First-principles data

Q: What does PET-MAD-S 1.6 (machine-learned potential) give for Cs2ZrF4Cl2 (space group P4/mmm, tetragonal) (remark: doubtful: it relaxed to a cell whose proportions differ from the given one's by over 8%)?
A: The second-order elastic constant C11 is 75.46 GPa, the second-order elastic constant C12 is 8.43 GPa, the second-order elastic constant C13 is 6.18 GPa, the second-order elastic constant C33 is 9.16 GPa and the second-order elastic constant C44 is 8.00 GPa.

In experiments on WO2 (P21/c), the volume is 11.09 Å³/atom (diffraction).
Q: What does DFT (r2SCAN) give for rutile tungsten(IV) oxide (space group P42/mnm, tetragonal)?
A: The atomic volume is 11 Å^3/atom.

Task: estimate the PBE+D3(BJ) result for SrN2 (space group I4/mmm).
Answer: density of states within about 0.2 eV of the Fermi energy 0.511 states/eV per atom and avg. Fermi velocity vF 5.139 10⁵ m/s

Task: estimate the MS2 result for Mg2SSe (space group P3m1).
Answer: electron effective mass 0.26 m_0

When WSe2 (P63/mmc) is measured, the band gap is 1.2 eV (n-type).
Q: What does GW (G0W0@LDA) give for 2H-tungsten(IV) selenide ((0001) biaxial strain, ε∥ = +2%, ε⊥ = 0) (remark: doubtful)?
A: The calculated Eg is 0.4 eV.

Task: estimate the DFT-PBEsol result for CrMoB8 (space group C2/m, monoclinic) (under biaxial strain of +3% in the (010) plane).
Answer: atomic volume 8 Å^3/atom

Task: estimate the rigid-ion Morse (force field) result for Li2CoGeO4 (space group P2/m, monoclinic) (under uniaxial strain of +2% in the [010] direction, other dimensions fixed).
Answer: strain energy Es 3.786 meV atom⁻¹ and applied uniaxial stress (σ > 0 for tension) 6.585 GPa

Q: What does optB88-vdW give for TiMoAl4 (space group Amm2, orthorhombic) (under biaxial strain of -2% in the (010) plane)?
A: The density of states within about 0.2 eV of the Fermi energy is 0.658 states/eV per atom.

Task: estimate the LAK result for BaAl2HfO6 (space group P4/mmm, tetragonal).
Answer: electron effective mass 0.60 m_0

Q: What does SevenNet-l3i5 (machine-learned potential) give for GeSiN2 (space group Ima2) (at 2.5 GPa)?
A: The atomic volume is 12 Å^3/atom.

Q: What does DFT-PBE give for TaWCo6 (space group P-6m2, hexagonal) (uniaxially strained by -1.2% along [11-20])?
A: The density of states within about 0.2 eV of the Fermi energy is 0.948 states/eV per atom.

In the lab, HfO2 (phase not stated) shows a formation enthalpy of -3.92 eV/atom (298 K).
Task: estimate the PW91 result for cubic hafnium dioxide (space group Fm-3m, cubic) (remark: doubtful: it includes the strain energy of another functional's geometry).
Answer: ΔEf -3.6 eV/atom

Q: What does DFT-PBE give for PbSn (space group R-3m, rhombohedral) (under biaxial strain of -3% in the (10-10) plane)?
A: The density of states within about 0.2 eV of the Fermi energy is 0.533 states/eV per atom, the avg. Fermi velocity vF is 12.97 10⁵ m/s and the average in-plane stress (σxx + σyy)/2 (tensile > 0) is -0.832 GPa.

Q: What does DFT-PBE give for MgCdAl4O8 (space group F-43m, cubic) (remark: doubtful: it includes the strain energy of another functional's geometry)?
A: The ΔEf is -2.6 eV/atom.

Task: estimate the EAM (force field) result for FeCoNi (space group Amm2, orthorhombic) (under biaxial strain of +3% in the (001) plane) (remark: doubtful).
Answer: strain energy Es 10.72 meV atom⁻¹ and average in-plane stress (σxx + σyy)/2 (tensile > 0) 1.528 GPa

Task: estimate the PBE+D3(BJ) result for HgZn3S4 (space group P3m1, trigonal).
Answer: orientationally averaged effective hole mass (harmonic average) 0.425 m_0

As measured, unstrained Al2O3 (θ, C2/m) has a band gap of 7.4 eV.
Q: What does DFT-PBE give for theta-aluminium oxide (space group C2/m, monoclinic) (under biaxial strain of -3% in the (001) plane)?
A: The calculated Eg is 5.0 eV.

Q: What does SevenNet-l3i5 (machine-learned potential) give for KMoS2 (space group P-1) (-2% uniaxial strain along [100]) (remark: doubtful)?
A: The strain energy Es is 2.020 meV atom⁻¹ and the applied uniaxial stress (σ > 0 for tension) is -1.550 GPa.

Q: What does DFT-PBE give for TiReSi (space group P-62m) (+3% uniaxial strain along [0001], other dimensions held) (remark: without LO-TO splitting)?
A: The maximum zone-center phonon frequency (no LO-TO splitting) is 453 cm^-1.

Experimentally, MnTe (P63/mmc) has an ordered moment of 4.35 μB (single crystal, for Mn, single-crystal neutron diffraction at 90 K).
Q: What does DFT-PBE give for NiAs-type manganese(II) telluride?
A: The largest single-site spin moment (m_max) is 3.988 μ_B.

Task: estimate the r2SCAN+rVV10 result for ScVAs2Cl2 (space group Pm, monoclinic) (remark: doubtful: it includes the strain energy of another functional's geometry).
Answer: ΔEf -1.1 eV/atom

Q: What does DFT (r2SCAN) give for Sn2S3Se (space group Imm2) (+1.5% biaxial strain in the (001) plane)?
A: The calculated Eg is 1.1 eV.

Q: What does PW91 give for Li2Zn (space group R3m, rhombohedral) (constrained to the Li2Ag lattice)?
A: The density of states within about 0.2 eV of the Fermi energy is 0.414 states/eV per atom and the avg. Fermi velocity vF is 7.775 10⁵ m/s.

Q: What does GFN1-xTB (tight binding) give for SiGe (space group Pmma) (+2% biaxial strain in the (010) plane)?
A: The strain energy Es is 8.073 meV atom⁻¹ and the average in-plane stress (σxx + σyy)/2 (tensile > 0) is 2.757 GPa.

Task: estimate the DFT-PBEsol result for ZnSnS2 (space group Pm, monoclinic).
Answer: ΔEf -0.5 eV/atom

Q: What does HSE06@PBE give for WSTe (space group R3m, rhombohedral) (under biaxial strain of -0.5% in the (0001) plane)?
A: The calculated min. direct gap is 1.933 eV.

Q: What does PET-OMat-S+D3(BJ) (machine-learned potential) give for In3AlP2N2 (space group Amm2, orthorhombic)?
A: The atomic volume is 19 Å^3/atom.

Q: What does DFT-PBEsol give for TiSn3S4Te4 (space group C2/m, monoclinic) (+5.4% [100]/[010] shear strain)?
A: The calculated Eg is 0.0 eV.

Q: What does BLYP give for MgNiCo4O8 (space group F-43m, cubic) (remark: doubtful: it includes the strain energy of another functional's geometry)?
A: The ΔEf is -1.3 eV/atom.

Task: estimate the LAK result for ZrTiN2 (space group P4/mmm, tetragonal) (under biaxial strain of -2.4% in the (001) plane).
Answer: density of states within about 0.2 eV of the Fermi energy 0.414 states/eV per atom, avg. Fermi velocity vF 7.307 10⁵ m/s, strain energy Es 27.87 meV atom⁻¹ and average in-plane stress (σxx + σyy)/2 (tensile > 0) -17.29 GPa

As measured, VRe3 (phase not stated) has a band gap of 0 eV (a metal, no gap).
Q: What does DFT-PBE give for VRe3 (space group Cmmm, orthorhombic)?
A: The calculated Eg is 0.0 eV.

Task: estimate the DFT-PBEsol result for Sr2HfTiO6 (space group I4/m) (-1% biaxial strain in the (001) plane).
Answer: unit-cell parameter a 5.555 Å, unit cell dimension c 8.118 Å, crystallographic density Dx 6.597 g/cm^3, ⟨dNN⟩ 2.089 Å, shortest center-to-vertex distance in the O coordination polyhedron 1.945 Å and distance from oxygen to the furthest atom in its first coordination sphere 2.076 Å